Calculated properties

Within r2SCAN, LaPdCuGa in R3m is found to have an electron-phonon resistivity at 300 K of 35.5 μΩ·cm.

Within PET-OMat-S (machine-learned potential), CaPb2WO6 in C2/m (remark: without LO-TO splitting) is found to have a highest phonon wavenumber at q = 0 (without LO–TO splitting) of 756 cm⁻¹.

Within PBEsol, LaAlSe2 in Pmn2_1, No. 31 is found to have a bulk modulus B0 of 63 GPa.

Within r2SCAN, Ba3Sr3P3I2Cl in Cm, No. 8 is found to have a highest Γ-point phonon frequency of the simulation cell of 236.5 cm⁻¹ and an energy of mixing ΔE_mix (reference states: BaSrPCl and BaSrPI, both in space group R3m) of 14.6 meV/atom.

Within PBEsol, BaCaAuSb in F-43m (remark: doubtful) is found to have a direction-averaged optical dielectric constant of 28.46 and a n_avg (long-wavelength limit, mean over directions) of 5.335.

Within LDA, Y2AsO2 in I4/mmm is found to have an electronic DOS in a window of about ±0.2 eV centered on the Fermi energy of 0.154 states/eV per atom.

ZrGaCd2 in I4/mmm, No. 139 was studied in PBEsol (remark: without LO-TO splitting), where its highest phonon wavenumber at q = 0 (without LO–TO splitting) equals 191 cm⁻¹.

RbNa2CuO2 in I4/mmm, No. 139 was studied in SevenNet-l3i5 (machine-learned potential), where its lowest optical phonon frequency at Γ (imaginary shown as negative) equals -27.62 cm⁻¹.

RbBe2F5 in C2 was studied in PBEsol (remark: without LO-TO splitting), where its highest phonon wavenumber at q = 0 (without LO–TO splitting) equals 951 cm⁻¹.

Within HLE17, PbMg4SeTe4 in I4/mmm, No. 139 is found to have a conduction-band effective mass of 0.31 m₀.

Within HSE06, β′-MoO3 ((001)-plane biaxial strain: +2%, cell clamped out of plane) is found to have a calculated E_gap of 2.31 eV. In experiments on unstrained MoO3 (Pnma), the band gap is 2.9 eV.

Ga7P3Bi2Sb2 in R3m, No. 160 (in the In7P3Bi2Sb2 lattice) was studied in r2SCAN, where its electronic DOS in a window of about ±0.4 eV centered on the Fermi energy equals 0.138 states/eV per atom.

Within TASK, Cs2GeF2Cl4 in I4/mmm, No. 139 (remark: doubtful) is found to have a hole effective mass (harmonic mean over directions) of 1.861 m₀.

Within r2SCAN, LuSc2S4 in C2/m, No. 12 is found to have a heat of formation of -2.28 eV per atom.

Ba2H3Br in P-3m1, No. 164 (applied [11-20]–[1-100] shear of +4.5%) was studied in PBEsol, where its lowest optical phonon frequency at Γ (imaginary shown as negative) equals 67.90 cm⁻¹, its direction-averaged optical dielectric constant equals 4.566 and its n_avg (long-wavelength limit, mean over directions) equals 2.137.

Within PBEsol, SrCaMgAsBi in Cmc2_1, No. 36 is found to have a shear modulus (VRH average) of 22.78 GPa, a VRH-averaged elastic modulus E of 56.88 GPa, a Hill-averaged Poisson ratio of 0.248, a longitudinal wave speed cL in a polycrystal of 3.728 km s⁻¹ and a polycrystalline shear wave velocity of 2.157 km s⁻¹.

CaMgAl in P4/nmm, No. 129 (P = 2 GPa) was studied in PET-OMat-S (machine-learned potential), where its lowest optical phonon frequency at Γ (imaginary shown as negative) equals 120.8 cm⁻¹.

CaAgGa3 in I-4m2, No. 119 was studied in PBEsol, where its ρ0λ within the basal plane equals 14.05 10⁻¹⁶ Ω m², its bulk resistivity × MFP, c direction equals 11.48 10⁻¹⁶ Ω m², its Hill-averaged Poisson ratio equals 0.318, its longitudinal wave speed cL in a polycrystal equals 4.114 km s⁻¹, its polycrystalline shear wave velocity equals 2.124 km s⁻¹ and its ΘD (elastic) equals 263.3 K.

Within HSE12, In4N3P in I-42m, No. 121 is found to have a calculated direct band gap of 0.557 eV.

Mo3WO12 in Cm (+2.4% biaxial strain in the (001) plane) was studied in HISS, where its calculated direct band gap equals 3.456 eV.

NaRbS in P4_2/mmc, No. 131 was studied in LDA (remark: doubtful: it includes the strain energy of another functional's geometry), where its heat of formation equals -1.01 eV per atom.

CuMn2InS4 in I-42m, No. 121 was studied in MACE-MPA-0+D3(BJ) (machine-learned potential), where its lowest optical phonon frequency at Γ (imaginary shown as negative) equals 60.54 cm⁻¹.

Within r2SCAN, Au2HgPbTe4 in I-42m is found to have an electronic DOS in a window of about ±0.2 eV centered on the Fermi energy of 0.349 states/eV per atom.

AlB2-type NbB2 was studied in rev-vdW-DF2, where its mean atomic volume equals 9.3 Å^3/atom.

zircon-type LuVO4 in I41/amd (+1.6% biaxial strain in the (001) plane) was studied in HSE06, where its calculated E_gap equals 4.61 eV. In the lab, unstrained LuVO4 (I41/amd) shows a band gap of 3.87 eV (luminescence excitation spectra).

Within PBEsol, zincblende MgSe is found to have a low-frequency dielectric constant of 7.2.

SnPtGe in F-43m was studied in LDA, where its lowest optical phonon frequency at Γ (imaginary shown as negative) equals 140.5 cm⁻¹.

Within r2SCAN+D3(BJ), Pt3TeSSe4 in P3m1, No. 156 is found to have an electronic DOS in a window of about ±0.2 eV centered on the Fermi energy of 0.203 states/eV per atom.

Within HSE06, 3C-SiC in F-43m, No. 216 (applied [110]–[001] shear of +0.75%) is found to have a calculated E_gap of 2.33 eV. In the lab, unstrained SiC (β (cubic, 3C), F-43m) shows a band gap of 2.3 eV.

Within PBEsol, Ga3AlNAs3 in Pmm2 is found to have a lowest optical phonon frequency at Γ (imaginary shown as negative) of 60.74 cm⁻¹.

Sr3Lu4O9 in R32 was studied in r2SCAN, where its hole effective mass (harmonic mean over directions) equals 1.065 m₀.

Ca6InGaO2 in Fm-3m, No. 225 was studied in PBEsol (remark: doubtful: the cell and its end members may not have kept one structure), where its energy of mixing ΔE_mix (reference states: Ca3InO and Ca3GaO, both in space group Pm-3m) equals 2.285 meV/atom.